First-principles data

SrOsB₄ (space group Cmmm, no. 65)
functional: r²SCAN
calculated Eg: 0.00 eV

ordered Mg₀.₄Zn₀.₆Se (space group R3m, no. 160), start: r²SCAN
functional: GW (G0W0@r²SCAN)
calculated Eg: 3.03 eV

PtSnS (space group P2₁3, no. 198)
functional: HSE06
calculated Eg: 1.15 eV

Rb₂ZrS₂F₂ (space group C2/m, no. 12), start: r²SCAN
functional: GW (G0W0@r²SCAN)
calculated Eg: 3.61 eV

BaZn₃Sb₃ (space group C2/m, no. 12)
functional: r²SCAN
calculated Eg: 0.00 eV

Rb₂H(OH) (space group Cm, no. 8)
functional: HSE06
calculated Eg: 4.78 eV

B2 RbH
functional: r²SCAN
calculated Eg: 2.94 eV
experiment: RbH (Fm-3m): optical gap = 4.91 eV (at an unstated temperature, by optical transmission)

Cs₃Mn₂GeCl₉ (space group R3m, no. 160)
functional: HSE06
calculated Eg: 4.18 eV

ZnHf(CN₂)₃ (space group P-6c2, no. 188)
functional: DD-r²SCANH with spin-orbit coupling
calculated Eg: 4.29 eV

NaAgI₂ (space group Pmn2₁, no. 31)
functional: HSE06
calculated Eg: 3.29 eV

Li₂MgSi (space group F-43m, no. 216)
functional: r²SCAN
calculated Eg: 0.29 eV

KY2CuS4 (space group Cmcm)
functional: HSE06
calculated Eg: 2.01 eV